| Formula | Space group | System | lab value | Method | Calculated energy band gap [eV] |
|---|---|---|---|---|---|
| Al₅GaSb₆ | C222 | - | - | DFT (PBEsol) | 0.89 |
| cadmium selenide (CdSe) | P4₂/mnm | shear strain of +3.6% between the [110] and [001] directions | unstrained CdSe (α, P63mc): band gap 1.74 eV (298 K) | HSE06 hybrid DFT | 1.59 |
| HgCd₂SeTeS | C2 | - | - | HISS | 1.35 |
| Ga₄InMgS₈ | F4̄3m | -3% uniaxial deformation along [111] | - | DFT (PBEsol) | 0.00 |
| Pt₂SrBaGe₆ | Amm2 | - | - | HISS | 0.00 |
| Mo3TeS2Se3 | Cm | - | - | rVV10 | 0.74 |
| hcp argon | P6₃/mmc | under 4 GPa | Ar (Fm-3m) at ambient pressure: optical gap 12.06 eV (n=1 exciton in vacuum-ultraviolet absorption) | GW (G₀W₀@r²SCAN) | 13.48 |
| AlIr₂DyCa | C2 | - | - | HSE12s | 0.00 |
| WTa₂HfO₁₀ | P4 | at the lattice parameters of HfV₂WO₁₀ | - | r²SCAN+rVV10 | 2.13 |
| CaSr₃Cl₈ | I4/mmm | - | - | HSE12s | 6.62 |
| ZnMgO₂ | R3m | under 2.5 GPa | Mg0.5Zn0.5O (alloy): band gap 4.5 eV (film) | DFT-LDA | 1.70 |
| AlIn2Se2S2 | C2/m | - | - | DFT-LDA | 0.00 |